Formula  Space group  System  Theory  Remark  Result  measured
rock salt barium oxide  Fm-3m  +0.8% uniaxial strain parallel to [001]  HSE06 hybrid DFT  -  computed energy gap 3.3 eV  unstrained BaO (cubic, Fm-3m): band gap = 3.8 eV (300 K)
ordered Mg0.5Zn0.5O  P-4m2  at 3 GPa  TASK  -  computed energy gap 3.6 eV  Mg0.5Zn0.5O (alloy): band gap = 4.5 eV (film, metastable solid solution)
ordered ZnSe0.25S0.5Te0.25  Pmm2  -  rVV10  -  formation energy from the elements -0.5 eV atom⁻¹  -
ordered SrZr0.5Ti0.5O3  Pm  -  r2SCAN meta-GGA  without LO-TO splitting  maximum zone-center phonon frequency (no LO-TO splitting) 834 cm^-1  -
ordered PbSe0.5Te0.5  R-3m  -  HSEsol  -  computed minimum direct band gap 0.807 eV  PbSe0.5Te0.5 (alloy, Fm-3m): band gap = 0.3 eV (300 K, optical gap)
Zr4MgSn  I422  keeping the Zr4AlSn lattice  HSE06 hybrid DFT  -  density of states within about 0.2 eV of the Fermi energy 0.699 states/eV per atom  -
Zr6Ta3Ir2Rh  Cmmm  (100) biaxial strain, ε = +2.25%  HSE06 hybrid DFT  -  volume 19 Å³/atom  -
SrSnSe2  Cm  -  DFT (PBEsol)  -  computed minimum direct band gap 0.291 eV  -
La2Au  Immm  -  rev-vdW-DF2  doubtful: it includes the strain energy of another functional's geometry  formation energy from the elements -0.4 eV atom⁻¹  -
V2MoRu  P4/mmm  -  MACE-MPA-0 (machine-learned potential)  without LO-TO splitting  maximum zone-center phonon frequency (no LO-TO splitting) 275 cm^-1  -
LaSc3S4  Pm-3m  (001) biaxial strain, ε = +0.75%  MACE-MPA-0 (machine-learned potential)  without LO-TO splitting  maximum zone-center phonon frequency (no LO-TO splitting) 346 cm^-1  -
TlSe-type InGaSe2  I4/mcm  -  vdW-DF-cx  -  volume 25 Å³/atom  -
POBr  P4/nmm  -  r2SCAN meta-GGA  doubtful: it includes the strain energy of another functional's geometry  formation energy from the elements -0.4 eV atom⁻¹  -
WTiSi3C5  P3m1  -0.8% uniaxial strain parallel to [11-20]  r2SCAN meta-GGA  doubtful: the cells may differ in a second way, such as a distortion that only some of them made, so their differences needn't come from the stated change  density of states within about 0.2 eV of the Fermi energy 0.241 states/eV per atom; E_strain -0.864 meV per atom; uniaxial stress σ (positive in tension) -1.344 GPa  -
NiCu4  I4/m  (001) biaxial strain, ε = +2.4%  r2SCAN meta-GGA  -  cell length a 5.738 Å; cell parameter along the c axis 3.437 Å; theoretical density 9.181 g/cm^3; mean NN distance 2.490 Å; d_min(Cu–first shell) 2.489 Å; maximum first-shell bond length around copper 2.585 Å  -
Ti2W4CN5  P3m1  -  TM  -  density of states within about 0.4 eV of the Fermi energy 0.424 states/eV per atom  -
ScCo3B2  P6/mmm  -  HSE03  doubtful: it relaxed to a cell whose proportions differ from the given one's by over 8%  volume 10 Å³/atom  volume = 10.23 Å³/atom (diffraction)
SnSiTe3  P-31m  -  r2SCAN+rVV10+SOC  -  volume 31 Å³/atom  -
Ca2CuO3 (dicalcium cuprate)  Immm  -  PET-OMat-S (machine-learned potential)  -  lowest optical phonon frequency at Γ (imaginary shown as negative) 150.4 cm^-1  -
GaGe5  P-3m1  -  r2SCAN meta-GGA  -  formation energy from the elements 0.5 eV atom⁻¹  -
B1 lead sulfide  -  +1.5% uniaxial strain parallel to [110]  HSEsol  -  computed minimum direct band gap 0.706 eV  unstrained PbS (rocksalt, Fm-3m): smallest direct gap = 0.41 eV (300 K)
Cs2Li3H5  C2/m  -  DFT (PBEsol)  -  volume 16 Å³/atom  -
Ta6As5P  P-62m  -  r2SCAN meta-GGA  without LO-TO splitting  maximum zone-center phonon frequency (no LO-TO splitting) 354 cm^-1  -
BaAs  P-6m2  -  SG4  -  volume 35 Å³/atom  -